Computed values

Crystal	Symmetry	System	experiment	Functional	Remark	Result
α-cristobalite SiO2(101) with 4.9 single silanols per nm²	-	reaction O-InMe2* + H2O + H2O → O-InMe(OH)* + CH4 + H2O (co-reactant's ligand exchange; following O-H* + InMe3 → O-InMe2* + CH4; the grafted In is bonded to one O and one OH of the surface), 1.63 nm² cell	-	r²SCAN+rVV10	-	length of the new In-O bond in the product 2.06 Å
Kr + Zr system (two neutral atoms in free space)	-	lowest-lying state found, measured from the free-atom dissociation limit	-	scalar-relativistic LDA	not checked against measurements	interaction energy (0.3 Å apart) 9062.4 eV; interaction energy (0.35 Å apart) 6052.9 eV; interaction energy (0.4 Å apart) 4215.2 eV; interaction energy (0.45 Å apart) 3069.5 eV; interaction energy (0.5 Å apart) 2235.9 eV; interaction energy (0.6 Å apart) 1197.9 eV
CH3C(CH)OH(ads) → CH2C(CH)OH(ads) + H(ads) on the Ni(111) surface	-	-	-	rev-vdW-DF2	-	C-H distance in the transition state (breaking bond) 1.50 Å; magnitude of the transition state's imaginary frequency (rigid slab) 945 cm-1; net Bader charge on the adsorbate in the transition state -0.40 e; zero-point correction to the forward barrier -0.16 eV
non-crystalline InGaZnO4	-	In atom (bonded to 5 O and 1 H; to 6 O without the defect; 2.25 Å from the defect) at an O vacancy holding one H (charge -1; as H on metal; the missing O was bonded to 3 In and 1 Ga; nearest metals Ga at 1.5 Å, Zn at 1.9 Å, Ga at 2.2 Å, Zn at 3.2 Å and Ga at 3.3 Å)	-	LAK on r²SCAN geometries	such values missed their lab check, which had only other elements; a learned potential made the glass; metals trap two of the electrons, and in HSE06 such forms are almost never as stable as charge +1	quadrupole coupling C_Q of ¹¹⁵In 84 MHz
cubic Cu	Fm-3m, no. 225	(110) slab, reconstruction not included	work function 4.48 eV (single crystal, (110) face, photoelectric yield)	RPBE on rescaled PBEsol geometries	not checked against measurements	work function 4.19 eV
amorphous Si3N4 surface with 4.3 NH2 nm⁻² and 4.3 NH nm⁻²	-	MoO2Cl2 adsorbed on a full inhibitor layer of butylamine (bound by BuNH2 → C4H11N*; 1.7 per nm²), less one molecule per cell,, 1.16 nm² of surface per supercell	-	rev-vdW-DF2//r²SCAN+rVV10	not checked against measurements; one patch of a glass that a learned potential made; the slab has a lower form	molecular adsorption energy (negative if bound) -1.48 eV
INT2 structure on the aqueous-phase pathway for Si–O scission of SiF3-OSi(OH)3 (a molecular model of SiO2) by the H2F3⁻ anion	-	3 further explicit waters, etchant at 1 mol/L, associative path; at this point: adduct	-	ωB97M-V/SMD//B3LYP-D4	-	Si-O Wiberg bond order (bond to the leaving group) 0.54; intrinsic atomic orbital charge on the central Si 1.99 e; intrinsic atomic orbital charge on the leaving O -1.04 e
gas-phase dissociation Ti(OEt)3 → Ti(OEt)2 + OEt	-	-	-	PBE0-D3(BJ)//ωB97X-D3(BJ)	not checked against measurements; a structure keeps a stray imaginary mode	bond dissociation energy at 0 K 4.44 eV
monoclinic HfO2	P2_1/c, no. 14	N_O, O_3c site, charge state q = -1	-	HSE06	-	distance from N to O (the 2 nearest O) 2.59 Å; stretching force constant between N and O (the 2 nearest O) 5.4 eV/Å²
zinc-blende Ge0.5Si0.5	-	Ni_Si	-	r²SCAN with HSE06 band edges	unreliable, as a larger cell changes the relaxation energy greatly; this method missed its lab check on levels	mean phonon energy (hole capture at charge -1) 28 meV
gaseous NbF5(NH3)	-	name: amminepentafluoroniobium	-	ωB97M-V//ωB97X-D3(BJ)	-	change in the cation's energy on relaxing from the neutral's geometry (the cation is in loosely held pieces) -2.62 eV; change in the anion's energy on relaxing from the neutral's geometry -0.79 eV
non-crystalline In2O3	-	O atom (neighbours In at 2.07 Å (which has 4 O), In at 2.13 Å (4 O), In at 2.26 Å (5 O), In at 2.29 Å (5 O); 3.95 Å from the defect) at an O vacancy (charge +2; the missing O was bonded to 4 In; nearest metals In at 2.2 Å, In at 2.3 Å, In at 2.3 Å, In at 2.7 Å and In at 3.6 Å)	-	r²SCAN	such values missed their lab check; a learned potential made the glass; includes a lasting rearrangement of the glass	quadrupole coupling C_Q of ¹⁷O 2.31 MHz; field-gradient asymmetry η 0.82
reaction Ti(N(CH3)2)4* → Ti(CH3NCH2)(N(CH3)2)3* + H* on Si-terminated C54-TiSi2(111) precovered with 8.8 Si per nm²	-	slab area 1.82 × 10⁻¹⁴ cm² per cell	-	harmonic transition-state theory on RPBE//rev-vdW-DF2	the barrier may be far too high, as the path may not begin at the reactant's lowest pose; the search may have missed a lower arrangement of the layer; may be too fast, as any rise to the separated fragments isn't counted; the reactant is unbound in this method, so this means little	log10 of the forward rate constant in s⁻¹ (200 °C) 4.5; log10 of the forward rate constant in s⁻¹ (300 °C) 6.2; log10 of the forward rate constant in s⁻¹ (400 °C) 7.4
Be + Ar system (two neutral atoms in free space)	-	lowest-lying state found, measured from the free-atom dissociation limit	-	scalar-relativistic CCSD(T)	not checked against measurements	interaction energy (1.3 Å apart) 8.723 eV; interaction energy (1.4 Å apart) 6.044 eV; interaction energy (1.5 Å apart) 4.327 eV; interaction energy (1.6 Å apart) 3.214 eV; interaction energy (1.8 Å apart) 1.961 eV; interaction energy (2 Å apart) 1.303 eV
rhombohedral BaTiO3	R3m, no. 160	As_Ba	-	HSE06	the host's gap is unsure	transition level above valence band (+3/+1) 0.62 eV; transition level below conduction band (+3/+1) 3.67 eV
180-degree domain wall lying in (010) in ferroelectric Pca21 Hf0.5Zr0.5O2	-	with the tetragonal pattern reversed and the polar layers in register, which is locally Pbca, cations ordered in planes that alternate along b	-	PBEsol	not checked against measurements	change in polarization across the wall (with oxygen staying in its cation tetrahedron) 109.1 μC/cm²
tetragonal CaNi2Si2	I4/mmm, no. 139	geometry optimized at the r²SCAN level	-	HSE06 + Boltzmann transport with a constant mean free path	the same calculation in r2SCAN missed its lab check	ordinary weak-field Hall coefficient at 295 K (negative if electron-like) (field along a) 0.148 ×10⁻¹⁰ m³/C; ordinary weak-field Hall coefficient at 295 K (negative if electron-like) (field along c) 1.05 ×10⁻¹⁰ m³/C; ordinary weak-field Hall coefficient at 295 K (negative if electron-like) (averaged over directions) 0.449 ×10⁻¹⁰ m³/C
Cu substituting for Al at the asymmetric 31° grain boundary (-5 -3 4)/(-3 2 1) in θ-CuAl2	-	7.25 antisites per square nanometer, most stable of the structures examined	-	RPBE	not checked against measurements; may depend on the cell's size	segregation energy from a substitutional site in bulk CuAl2 (negative if bound) (mean per antisite atom) -0.56 eV
gas-phase dissociative ionization e⁻ + SnH(OMe) → SnH⁺ + OCH3 + 2 e⁻	-	-	-	r²SCAN-D4//ωB97X-D3(BJ)	not checked against measurements	thermochemical threshold energy at 0 K 10.60 eV
non-crystalline In–Ga–Zn oxide with [In]:[Ga]:[Zn] = 5:1:3	-	O atom (neighbours Zn at 1.86 Å (which has 4 O), In at 2.12 Å (5 O), In at 2.20 Å (6 O), Zn at 2.28 Å (5 O)), quenched, defect-free, sample ID 1, 1 eV broadening applied, energy calibrant: measured ZnO peak	-	r²SCAN with a full core hole	such values missed their lab check; a learned potential made the glass	onset of the O K-edge absorption (where the cross-section reaches 0.25 Mb) 531.69 eV; centroid of the O K-edge absorption (over 528 to 548 eV) 538.54 eV; peak energy of the O K-edge absorption (1st of 4 peaks) 534.5 eV; peak energy of the O K-edge absorption (2nd of 4 peaks) 537.8 eV; peak energy of the O K-edge absorption (3rd of 4 peaks) 541.0 eV; peak energy of the O K-edge absorption (4th of 4 peaks) 544.9 eV
aqueous cleavage of the Si-O bond of Si(C3H7)(OH)2-OSiH3 (a cluster model of a low-k film or a silane's monolayer) by water (helped by H3PO4)	-	explicit solvation by 3 further H2O, 1 mol dm⁻³ etchant, by an associative mechanism	-	ωB97M-V/C-PCM//B3LYP-D4	this method missed its lab check; the change with temperature is unreliable	log10 of the Eyring rate per bond in s⁻¹ (80 °C, 1 mol/L of etchant) -2.7; log10 of the Eyring rate per bond in s⁻¹ (160 °C, 1 mol/L of etchant) -1.8
Ge(100)-(2×1), with one SH and one H on each dimer, and every SH on the same side of the row	-	reaction S-H* + MoO2Cl2 → S-MoO2Cl* + HCl (first ligand exchange), 1.28 nm² cell	-	r²SCAN+rVV10	not checked against measurements	adsorption energy before reaction (negative if bound) -0.65 eV; reaction energy (from the separated reactants to the separated products) -0.10 eV; reaction energy (from the separated reactants to the separated products, at the best site found) -0.16 eV; reaction energy (from the separated reactants to the adsorbed products, before desorption) -0.19 eV; desorption energy of the gaseous product 0.10 eV
CH3CN on N/Ti-terminated TiN(100)	-	-	-	optB88-vdW//rev-vdW-DF2	the same calculation in rev-vdW-DF2 missed its lab check on binding energies	harmonic free energy of adsorption at 10 Pa (200 °C) 0.38 eV; harmonic free energy of adsorption at 10 Pa (300 °C) 0.59 eV; harmonic free energy of adsorption at 10 Pa (400 °C) 0.81 eV
O vacancy in the vicinity of the a-In3GaZn2O8/a-Al2O3 interface	-	1.3 Å into the amorphous In3GaZn2O8 from interface 1, total charge 0, reaction: the O vacancy + H2 → 2 H on its cations	-	HISS	one path at one site in one model; an end point may not be fully relaxed; not checked against measurements	forward barrier 0.68 eV; reverse barrier 1.67 eV; reaction energy (final less initial state) -0.99 eV